Relaxed structures from a DFT study of interstitial Ta in Ga2O3 (C2/m)

They can include metastable forms and reference structures, such as a clean host or a free molecule. Learned potentials proposed many of the starting structures, and made any amorphous part.

A periodic cell (Ga32O48Ta, charge +4, atomic moments summing to 0.8 μB), relaxed in r2SCAN with forces of up to 0.19 eV/Å left:
81
Lattice="7.5168 1.5199 -5.6385 -6.1282 7.5993 -0.0024 4.7396 7.5993 5.6432" pbc="T T T"
O 3.404 6.094 -5.248
Ga 5.199 2.946 -4.451
Ga 5.209 6.179 -4.43
O 7.187 3.121 -4.292
O 1.093 7.661 -4.274
Ga 2.085 9.182 -3.97
Ga 2.03 6.138 -3.934
O 4.921 1.455 -3.362
O 4.926 4.564 -3.433
O 4.906 7.687 -3.358
O 2.635 6.135 -2.218
O 8.73 7.576 -2.205
O 2.527 9.168 -2.193
O 2.623 3.027 -2.148
O 2.403 12.161 -2.079
Ga 5.549 4.575 -1.706
Ga -0.663 6.004 -1.617
Ga 5.462 7.641 -1.604
Ga -0.598 9.049 -1.649
Ga 5.431 10.6 -1.632
O 6.511 9.157 -1.403
O 6.329 12.184 -1.432
O 0.359 4.464 -1.286
O 6.434 6.121 -1.328
O 0.335 7.524 -1.31
O 0.268 10.616 -1.255
Ga 2.343 1.411 -1.158
Ga 2.349 4.643 -1.132
Ga 8.313 6.121 -0.96
Ga 2.237 7.625 -1.043
Ga 8.395 9.073 -1.007
Ga 2.176 10.609 -0.94
Ga 8.001 12.145 -0.74
O 4.165 4.556 -0.358
O 4.102 10.626 -0.364
O -1.928 3.029 -0.331
O -2.024 6.037 -0.303
O 4.109 7.593 -0.325
O -1.978 9.095 -0.339
O 10.231 9.156 -0.308
O 4.097 13.695 -0.334
Ta 0.017 3.033 0.032
O 1.959 3.036 0.392
O 2.063 6.028 0.369
O -4.068 7.638 0.357
O 8.19 7.592 0.386
O 2.074 9.091 0.391
O 8.129 10.631 0.416
O 2.071 12.16 0.419
Ga -1.815 10.641 0.787
Ga -2.207 7.592 1.048
Ga 3.987 9.064 1.022
Ga 3.994 12.179 0.996
Ga 3.901 6.109 1.067
Ga 3.934 15.165 1.101
O -0.331 4.487 1.336
O 5.897 12.174 1.324
O 5.866 9.067 1.387
O 5.79 6.027 1.462
O -0.32 7.574 1.451
O -0.154 10.603 1.501
Ga 0.693 6.023 1.671
Ga 6.835 7.546 1.66
Ga 0.759 9.018 1.681
Ga 0.749 12.189 1.693
Ga 6.748 10.616 1.764
O 3.767 10.626 2.132
O 3.49 4.419 2.21
O -2.636 9.267 2.198
O 3.634 13.621 2.25
O 3.566 7.607 2.264
Ga -3.962 10.642 2.255
Ga 2.628 10.62 3.446
O 1.258 15.101 3.414
O 1.298 9.246 3.488
O 1.299 11.999 3.499
Ga 4.082 7.642 4.028
Ga -2.102 12.246 4.017
O -1.027 13.694 4.245
O 5.1 9.182 4.365
Ga 0.859 13.677 4.65

A periodic cell (Ga64O96Ta, charge +4, atomic moments summing to 0.8 μB), relaxed in r2SCAN:
161
Lattice="0 -12.1589 0 10.8679 0 5.6456 -2.7772 -6.0795 11.2817" pbc="T T T"
Ta -0.001 -9.119 0.003
O -0.294 -4.582 1.368
O -0.295 -1.496 1.365
Ga 0.686 -12.124 1.652
Ga 0.685 -6.115 1.653
Ga 0.686 -3.038 1.656
O 3.491 -10.508 2.187
Ga 2.174 -9.119 2.228
O 3.492 -7.73 2.188
O 3.541 -4.576 2.213
O 3.543 -1.499 2.212
O 1.171 -12.108 3.416
O 1.179 -6.127 3.414
O 1.194 -3.037 3.413
O 1.032 -9.117 3.541
Ga 3.993 -10.702 4.015
Ga 3.991 -7.529 4.017
Ga 4.061 -4.55 3.975
Ga 4.062 -1.521 3.975
O 5.089 -12.138 4.212
O 4.907 -9.116 4.187
O 5.083 -6.093 4.213
O 5.063 -3.037 4.256
Ga 0.839 -13.678 4.562
Ga 6.973 -12.208 4.629
Ga 6.968 -6.033 4.636
Ga 0.839 -4.554 4.56
Ga 6.968 -3.042 4.584
Ga 0.743 -10.664 4.663
Ga 0.744 -7.571 4.661
Ga 6.575 -9.118 4.89
O 2.717 -13.658 5.263
O 8.822 -12.1 5.311
O 2.671 -10.64 5.289
O 8.914 -9.123 5.272
O 2.67 -7.596 5.291
O 8.823 -6.137 5.313
O 2.717 -4.572 5.264
O 8.841 -3.039 5.289
O 0.645 -12.162 5.977
O 6.724 -10.635 6.039
O 0.616 -9.119 6.031
O 6.722 -7.594 6.034
O 0.645 -6.073 5.975
O 6.786 -4.56 5.993
O 0.668 -3.038 5.971
O 6.789 -1.514 5.992
Ga 2.54 -3.039 6.645
Ga 2.523 -12.165 6.678
Ga 2.503 -9.118 6.698
Ga 2.523 -6.071 6.681
Ga 8.674 -4.529 6.69
Ga 8.675 -1.546 6.692
Ga 8.549 -10.723 6.834
Ga 8.55 -7.51 6.838
O 4.448 -9.117 6.946
O -1.646 -13.677 7.035
O 4.436 -12.18 6.989
O -1.711 -10.64 7.014
O 10.531 -10.579 6.954
O 10.528 -7.658 6.954
O -1.711 -7.601 7.014
O 4.434 -6.054 6.99
O -1.647 -4.565 7.036
O 4.439 -3.037 7.02
Ga -0.653 -15.2 7.288
Ga 5.453 -13.686 7.302
Ga -0.69 -12.137 7.267
Ga -0.726 -9.121 7.322
Ga -0.689 -6.104 7.265
Ga 5.45 -4.547 7.303
Ga 5.348 -10.655 7.387
Ga 5.349 -7.578 7.383
O 2.16 -13.686 7.82
O 2.2 -10.645 7.843
O 8.255 -9.116 7.838
O 2.197 -7.591 7.844
O 2.16 -4.551 7.823
O 8.302 -3.037 7.846
O 8.257 -12.223 7.894
O 8.256 -6.01 7.896
O -0.17 -12.097 9.032
O -0.17 -6.148 9.031
O -0.168 -15.203 9.089
O 5.886 -13.673 9.082
O 5.93 -10.631 9.106
O -0.213 -9.122 9.079
O 5.929 -7.608 9.103
O 5.889 -4.567 9.082
Ga 2.741 -13.662 9.539
Ga 2.739 -4.581 9.542
Ga 2.635 -10.632 9.623
Ga 8.742 -9.118 9.638
Ga 2.636 -7.612 9.623
Ga 8.816 -3.038 9.603
Ga 8.78 -12.181 9.658
Ga 8.779 -6.054 9.66
O 9.801 -13.678 9.911
O 3.653 -12.137 9.936
O 9.736 -10.641 9.89
O 3.648 -9.122 9.906
O 9.737 -7.594 9.889
O 3.654 -6.106 9.935
O 9.801 -4.558 9.911
O -2.445 -16.657 9.974
O 3.638 -15.201 9.985
O -2.446 -13.741 9.973
Ga -0.466 -16.808 10.089
Ga -0.463 -13.596 10.092
Ga 5.585 -15.2 10.228
Ga 5.565 -12.153 10.247
Ga -0.586 -10.614 10.234
Ga -0.585 -7.63 10.235
Ga 5.566 -6.088 10.245
Ga 5.548 -9.12 10.28
O 1.365 -16.724 10.892
O 7.473 -15.199 10.893
O 1.365 -13.684 10.886
O 7.445 -12.156 10.947
O 1.3 -10.646 10.934
O 1.301 -7.599 10.933
O 7.444 -6.086 10.949
O 7.421 -9.121 10.955
O 5.418 -13.678 11.636
O -0.734 -12.221 11.615
O -0.752 -9.12 11.637
O -0.735 -6.02 11.613
O 5.42 -4.563 11.634
O -0.829 -15.196 11.656
O 5.372 -10.66 11.662
O 5.372 -7.587 11.661
Ga 1.521 -15.2 12.032
Ga 7.347 -13.653 12.261
Ga 1.117 -12.112 12.297
Ga 1.121 -9.118 12.342
Ga 1.122 -6.125 12.291
Ga 7.347 -4.589 12.263
Ga 7.251 -10.639 12.364
Ga 7.25 -7.605 12.365
O 3.184 -15.203 12.745
O 3.002 -12.182 12.714
O 3.026 -9.123 12.67
O 3.007 -6.066 12.712
Ga 4.101 -16.79 12.911
Ga 4.1 -13.616 12.913
Ga 4.027 -10.638 12.95
Ga 4.029 -7.609 12.95
O 7.059 -15.201 13.381
O 6.918 -12.21 13.51
O 6.896 -9.122 13.513
O 6.911 -6.032 13.511
O 4.602 -16.589 14.738
Ga 5.925 -15.203 14.699
O 4.605 -13.813 14.74
O 4.546 -10.66 14.713
O 4.549 -7.584 14.713
Ga 7.402 -12.195 15.274
Ga 7.404 -9.122 15.27
Ga 7.403 -6.045 15.273
O 8.384 -10.664 15.561
O 8.383 -7.578 15.558
